CrVF5 [C2/c] by r2SCAN+U → largest atomic moment 3.06 μB, magnetisation 0.00 T, lead of parallel spins over the best other order -1 meV per magnetic atom; vs lab value: saturation moment per atom 0.123 μB
Li2Ni4TiO8 [P-1] by r2SCAN → largest atomic moment 1.62 μB, magnetisation 0.17 T, lead of parallel spins over the best other order -117 meV per magnetic atom
α-Sr2VO4 by r2SCAN+rVV10 (remark: the magnetic order is undecided) → largest atomic moment 0.79 μB, magnetisation 0.13 T, size of the spin polarisation at Fermi level 98 %, lead of parallel spins over the best other order 0.0 meV per magnetic atom
CaTaMoO6 [P21] by r2SCAN+U → largest atomic moment 0.44 μB, magnetisation 0.00 T, lead of parallel spins over the best other order -28 meV per magnetic atom
Fe3GeTe2 [P63/mmc] by r2SCAN (remark: the magnetic order is undecided) → largest atomic moment 2.80 μB, magnetisation 0.68 T, size of the spin polarisation at Fermi level 28 %, lead of parallel spins over the best other order 4 meV per magnetic atom; vs lab value: ordered moment 1.625 μB (for Fe, saturation moment per Fe at 0 K), saturation moment per atom 0.7391 μB (2 K, vibrating-sample magnetometry)
Ba4Ru3O10 [Cmce] by r2SCAN → largest atomic moment 1.08 μB, magnetisation 0.00 T, lead of parallel spins over the best other order -25 meV per magnetic atom; vs lab value: ordered moment 1 μB (for Ru, roughly, the largest, on the Ru at the trimers' ends)
FeAsO4 [Cmcm] by r2SCANh → largest atomic moment 3.97 μB, magnetisation 0.00 T, lead of parallel spins over the best other order -24 meV per magnetic atom; vs lab value: FeAsO4 (P21/c): ordered moment 4.01 μB (for Fe, 4.2 K, time-of-flight neutron powder diffraction)
barium monoferrite (BaFe2S4) by r2SCAN+rVV10 → largest atomic moment 3.12 μB, magnetisation 0.00 T, lead of parallel spins over the best other order -579 meV per magnetic atom